DFT results

Ga7AlAs8 (space group Cm), -2% biaxial strain in the (100) plane
functional: HSE06@PBE
computed Eg (direct): 1.113 eV

Mg3ZnO4 (space group P4/mmm, no. 123), -1.2% uniaxial strain along [001]
functional: HSE06@PBE
computed Eg (direct): 5.030 eV

Cd5S4Se (space group R3m, no. 160)
functional: DFT (PBEsol)
computed Eg (direct): 0.683 eV

bütschliite K2CaC2O6, -1.5% biaxial strain in the (0001) plane
functional: r2SCAN meta-GGA
computed Eg (direct): 5.019 eV

Pb6SSe2Te3 (space group C2, no. 5)
functional: HSE06@PBE
computed Eg (direct): 0.907 eV

PbMg5S3Se3 (space group Cm, no. 8)
functional: r2SCAN0
computed Eg (direct): 4.103 eV

MgGeN2 (magnesium germanium nitride) (space group P3m1, no. 156)
functional: HSEsol
computed Eg (direct): 1.366 eV
expt.: MgGeN2 (Pna21): band gap 4.28 eV (film, optical transmittance)

Tl3ScF6 (space group Fm-3m, no. 225)
functional: DFT (PBE)
computed Eg (direct): 3.529 eV

SiGeC14 (space group Imm2, no. 44), -1.5% biaxial strain in the (001) plane
functional: HSE06@PBE
computed Eg (direct): 2.330 eV

TiSSe, sheet, on the lattice of HfSSe
functional: r2SCAN meta-GGA
computed Eg (direct): 0.468 eV

Mg2GeSiO6 (space group Cc, no. 9), +2.4% uniaxial strain along [010]
functional: HSE06@PBE
computed Eg (direct): 5.623 eV

CuAu-type copper indium sulfide, +1% uniaxial strain along [100]
functional: r2SCAN meta-GGA
computed Eg (direct): 0.295 eV
expt.: unstrained CuInS2 (I-42d): band gap 1.53 eV (bulk)

SrCaZrTiO6 (space group P-42c, no. 112), +2% uniaxial strain along [001]
functional: HSE06 hybrid DFT
computed Eg (direct): 4.422 eV

Ba2CaMoO6 (space group Fm-3m, no. 225), -3% biaxial strain in the (001) plane
functional: HSE06@PBE
computed Eg (direct): 4.006 eV

Ba2ZrTiO6 (space group Fm-3m, no. 225), +1.6% biaxial strain in the (110) plane, other dimensions held
functional: HSE06 hybrid DFT
computed Eg (direct): 3.756 eV

BiNbO4 (space group Cmmm)
functional: HSE03
computed Eg (direct): 2.176 eV
expt.: BiNbO4 (P-1): optical gap 3.36 eV (at an unstated temperature, by diffuse reflectance, on a polycrystal)

AlN (aluminum nitride), at 3 GPa
functional: DFT (PBE)
computed Eg (direct): 4.159 eV
expt.: AlN (wurtzite, P63mc) at ambient pressure: band gap 6.1 eV (0 K)

Ge3Si3N8 (space group R3, no. 146), -0.75% uniaxial strain along [0001]
functional: HSE06@PBE
computed Eg (direct): 4.718 eV

HfO2 (hafnium oxide) (space group P42/nmc, no. 137), +4.5% biaxial strain in the (001) plane
functional: rev-vdW-DF2
computed Eg (direct): 3.849 eV
expt.: unstrained HfO2 (phase not stated): smallest direct gap 5.9 eV

InGaY2N4 (space group Pm, no. 6)
functional: r2SCAN meta-GGA
computed Eg (direct): 1.091 eV

Tl2S (thallium(I) sulfide), 2D sheet
functional: HSE06@PBE
computed Eg (direct): 2.114 eV

Ba2BiTaO6 (space group R-3, no. 148), +1% uniaxial strain along [1-100]
functional: DFT (PBE)
remark: doubtful: the cells may differ in a second way, such as a distortion that only some of them made, so their differences needn't come from the stated change
computed Eg (direct): 2.547 eV
expt.: Ba2BiTaO6 (R-3): band gap 3.2 eV (film, 40 nm, optical absorption)

1T-platinum disulfide, on the lattice of PtSe2
functional: HSE06 hybrid DFT
computed Eg (direct): 1.121 eV

ringwoodite (magnesium orthosilicate), +3.6% shear strain between [001] and [110]
functional: r2SCAN+D4
computed Eg (direct): 5.963 eV
expt.: unstrained Mg2SiO4 (forsterite, Pnma): band gap 8.4 eV (single crystal)